DFT results

## Nb6WAl [Pm-3]
DFT (PBEsol) results
N(E) within ~0.4 eV of EF: 0.827 states/eV per atom

## α-TeO₂, Mo atom occupying a Te lattice site (Mo_Te), Mo doping level: 25%
PBEsol+DMFT results
largest persistent d-electron local moment in the paramagnet: 1.794 μ_B
largest instantaneous d-shell magnetic moment: 2.137 μ_B

## TiVGe(101) [No. 129], 9.5 Å thin film
hybrid DFT (HSE06) results
work function φ: 3.05 eV

## KLi₂AcBi₂ [No. 164]
DFT (PBEsol) results
average volume per atom: 30.9 Å^3/atom

## Sc2S3 [Fddd], (010) surface, 7.7 Å film
DFT (PBEsol) results
computed smallest valence-to-conduction band gap at the same k-point: 1.034 eV
lab value: bulk Sc2S3 (Fddd): band gap 2.78 eV

## Fe₆Co₃PtNi₂ [No. 123], Zn atom occupying a Fe lattice site (Zn_Fe) (site 2 of 3), Zn doping level: 16.7%
DFT (r2SCAN) results
N(E) within ~0.4 eV of EF: 0.714 states/eV per atom
spin polarization near EF: -63.73 %
net μ_spin per cell: 21.81 μ_B
highest spin moment of any atom: 3.141 μ_B

## MnHgC₄N₄Se₄ [No. 1], P atom occupying a Se lattice site (P_Se), substituted fraction x = 1/8
DFT (r2SCAN) results
remark: doubtful: the run may have ended in a false, metastable or unconverged electronic or spin state
computed maximum bandgap in the neighbourhood of the Fermi energy: 1.401 eV
computed HOMO-LUMO energy gap ΔEHL: 0.838 eV

## BiTeS(110) [No. 12], 16.4 Å thin film
hybrid DFT (HSE06) results
work function φ: 4.45 eV

## Sn₂SiGe₃ [No. 119], neutral Ge vacancy (V_Ge) (next to 4 Sn), simulation box of 30 atoms
optPBE-vdW results
N(E) within ~0.4 eV of EF: 0.176 states/eV per atom

## Yb₃AgHg₂Ge₃ [No. 38]
MACE-MPA-0 (machine-learned potential) results
E_f: -0.53 eV atom⁻¹

## CaBi, (10-10) slab, ~13 Å thick
WC results
remark: doubtful
N(E) within ~0.2 eV of EF: 0.333 states/eV per atom

## Zr₃Mn₃Ge₂Si(10-10) [No. 189], 17.0 Å thin film
MACE-MPA-0 (machine-learned potential) results
E_surf: 1.94 J m⁻²

## BaCrS₃ [No. 194], Yb atom occupying a Ba lattice site (Yb_Ba), Yb doping level: 25%
DFT (PBEsol) results
remark: doubtful
N(E) within ~0.4 eV of EF: 1.094 states/eV per atom
spin polarization near EF: 39.57 %
net μ_spin per cell: 7.042 μ_B

## FrCsTeCl₆ [No. 216]
EV93 results
computed band-gap energy: 2.98 eV

## Nb₄NiAs [No. 124], Ti atom occupying a Nb lattice site (Ti_Nb), substituted fraction x = 1/16
DFT (PBEsol) results
substitution energy: -0.32 eV

## ScNbO4 [Cmcm]
DFT (r2SCAN) results
computed band-gap energy: 3.89 eV
lab value: ScNbO4 (monoclinic wolframite-type, P2/c): band gap 4.8 eV (powder, UV-vis diffuse reflectance)

## Pb₄Hf₂Ti₂SeO₁₁ [No. 1], middle pair
hybrid DFT (HSE06) results
a: 7.819 Å
b-axis length: 9.204 Å
cell length c: 10.67 Å
shortest Se–Se distance: 3.900 Å

## FeCoNi₂ [No. 6]
DFT (PBEsol) results
remark: doubtful: it relaxed to a cell whose proportions differ from the given one's by over 8%
net magnetization: 1.34 μB per atom

## Fr4IrO4 [C2/m]
DFT (PBEsol) results
remark: not the ground state
computed maximum bandgap in the neighbourhood of the Fermi energy: 0.215 eV
computed HOMO-LUMO energy gap ΔEHL: 0.142 eV

## Ni₆BSi₂ [No. 157], Ga atom occupying a Si lattice site (Ga_Si), substituted fraction x = 1/6
DFT (r2SCAN) results
a: 6.098 Å
cell length c: 2.822 Å
doped-site bond distance d_avg, averaged over the 9 nearest neighbours: 2.413 Å
relative change in volume per atom: 0.952 %

## Ba₂Ag₂NiO₂Se₂ [No. 139], As atom occupying a Se lattice site (As_Se), substituted fraction x = 1/8
DFT (r2SCAN) results
N(E) within ~0.4 eV of EF: 0.198 states/eV per atom
net μ_spin per cell: 7.796 μ_B
highest spin moment of any atom: 1.551 μ_B

## Ca₂Ag₃AlSn₄ [No. 21]
hybrid DFT (HSE06) results
N(E) within ~0.4 eV of EF: 0.179 states/eV per atom

## Hägg carbide (Fe₅C₂), (001) facet, 7.3 Å thin film
MACE-MPA-0 (machine-learned potential) results
E_surf: 2.72 J m⁻²

## In₂Se(001) [No. 63], 9.0 Å thin film
DFT (PBEsol) results
work function φ: 4.00 eV